DFT (PBE) run on In3Hg3As4Se2 (P-4m2, tetragonal) finished: net spin moment = 0.00 Bohr magnetons per atom
r2SCAN meta-GGA run on CdPd4Ba (Cmmm, orthorhombic) finished: crystal density = 9.22 g/cm³, E_compound − E_competing phases = 1 meV/atom, E_coh = 3.76 eV/atom, Fermi-level density of states = 0.44 per eV per atom
r2SCAN meta-GGA run on ScLuLa2O6 (C2/m, monoclinic) finished: ΔHf = -3.78 eV/atom
Our DFT code (PBEsol) run on Ge: germanium with 2 C added and 3 Ge removed, structure 0f9d71 finished: energy relative to the starting structure = 0.73 eV
r2SCAN+D4 run on CuKrAt (P4/nmm, tetragonal), (001) slab finished: surface energy = 0.06 J m⁻²
VASP (PBE) run on I/Si(111) at −1% strain (remark: counted from the hydrogen-terminated face) finished: induced surface stress = -2.59 N/m
r2SCAN meta-GGA run on GaN: GaN with 1 C and 3 F added, in charge state −1, structure 139cd3 finished: energy relative to the starting structure = -2.64 eV
r2SCAN meta-GGA run on SrSiF6 (R-3m, rhombohedral) finished: ΔHf = -3.81 eV/atom
r2SCAN meta-GGA run on Zn3P2O8 (P-1, triclinic) finished: ionisation energy of a hydrogen-like donor = 76.03 meV, aB* of a hydrogen-like donor = 8.8 angstrom, total (electronic + ionic) dielectric constant ε0 for screening of a point charge = 11.5
Quantum ESPRESSO (PBE) run on 7 um, 1E16/cm3 doped 3C-AlGa3N4 drift region finished: reverse breakdown voltage VBR = 892 V, log10(J_tunnel) at VBR = -6.30 A/cm², electric field F at αe = 10⁴ cm⁻¹ = 2.53 MV/cm, hole impact ionization threshold energy = 3.27 eV
r2SCAN meta-GGA run on monoclinic YKRb2F6 finished: ΔHf = -3.58 eV/atom
r2SCAN meta-GGA run on PdLi3 (Fm-3m, cubic), (311) slab finished: surface energy = 0.68 J m⁻²
r2SCAN+rVV10 run on TaS2I2 (P-1, triclinic) finished: crystal density = 5.77 g/cm³, E_compound − E_competing phases = 25 meV/atom, E_coh = 4.18 eV/atom
HSE06, with the vacuum from r2SCAN run on Pb2ScTaO6 (R3), (11-20) surface finished: IP (HSE06, most stable facet) = 6.24 eV, HSE06 electron affinity = 2.11 eV
r2SCAN meta-GGA run on Mo2N3 (C2/m, monoclinic), (023) slab finished: work function φ = 4.54 eV
DFT (PBE) run on LiIr3 (Imm2) finished: crystal density = 17.46 g/cm³, E_compound − E_competing phases = -56 meV/atom, E_coh = 6.08 eV/atom, Fermi-level density of states = 0.75 per eV per atom
r2SCAN meta-GGA run on Pd5AlP (P4/mmm) finished: net spin moment = 0.00 Bohr magnetons per atom
r2SCAN+rVV10 run on AcBO3 (P2_1/m, monoclinic) finished: calculated Eg (direct) = 5.31 eV
DFT-LDA run on Zn2B3O6 (I-43m, cubic) finished: crystal density = 4.55 g/cm³
r2SCAN meta-GGA run on CoSc3C4 (Immm, orthorhombic) finished: atomic volume = 11.0 Å3/atom [expt.: volume 11.11 Å³/atom (293 K, diffraction)]
r2SCAN+rVV10 run on Pt3AcS4 (Pm-3n, cubic) finished: crystal density = 10.02 g/cm³, E_compound − E_competing phases = 70 meV/atom, E_coh = 5.37 eV/atom, Fermi-level density of states = 0.44 per eV per atom
r2SCAN meta-GGA run on CsCl-type CuPd, (110) slab finished: surface energy = 1.64 J m⁻²
VASP (PBEsol with hybrid band edges) run on gallium-doped germanium grown at 700 °C with a dopant concentration of 10^19.88 cm⁻³ (remark: an upper limit) finished: log10 of the compensating charge density in e/cm³ = 12
golden rule with model ε(q) on k·p from HSE with spin-orbit coupling, exact exchange interpolated by composition run on GaSb structure finished: log10 of the direct eeh Auger coefficient = -30.83 cm⁶/s
vdW-DF-cx run on zhangpeishanite (BaClF) finished: atomic volume = 22.7 Å3/atom [expt.: volume 23.25 Å³/atom (diffraction)]
RPBE run on stack of Pt3Ag on cobalt on rhodium (111) at T = 200 °C finished: lowest energy of exchange with the subsurface layer = 0.41 eV
r2SCAN+rVV10 run on monoclinic Ga2S3 (Cc, monoclinic) finished: crystal density = 3.65 g/cm³, E_compound − E_competing phases = -36 meV/atom, E_coh = 3.87 eV/atom [expt.: density 3.7 g/cm³ (monoclinic, 298 K), cohesive energy 3.92 eV per atom (heats of formation)]
HSE (33% exact exchange) with PBEsol spin-orbit shift run on ZnTe containing 10^19.87 P atoms/cm³, grown at 1000 °C and anion richness 0.2 (0 = anion-poor, 1 = anion-rich) finished: acceptor transition level relative to the VBM = 0.0447 eV
r2SCAN meta-GGA run on ZrSiSe (P4/nmm), face: (0 0 1) finished: Wulff-shape surface energy Σγ_hkl A_hkl/ΣA_hkl = 0.38 J m⁻², Wulff area ratio A_{hkl}/A_total for the dominant form = 81 %, flatness of the minimum-surface-energy crystal shape = 8.76, elongation of the crystal's equilibrium form = 1, Wulff shape sphericity Ψ = 0.48, contribution of {001} to the surface area of the equilibrium crystal shape (ECS) = 81 %
BEEF-vdW run on Al3BO6 (Pnma, orthorhombic) finished: net spin moment = 0.00 Bohr magnetons per atom
vdW-DF3-opt2 run on SnTb2I2 (R-3m, rhombohedral) finished: ΔHf = -1.14 eV/atom
VASP (PBEsol) run on ZnTe containing 10^17.95 Li atoms/cm³, grown at 1000 °C and anion richness 1 (0 = anion-poor, 1 = anion-rich) finished: log₁₀ of the free-hole density nh in cm⁻³ = 19.50, decimal logarithm of the solubility in atoms per cubic centimetre = 21.12, supersaturation of the dopant = -0.929 eV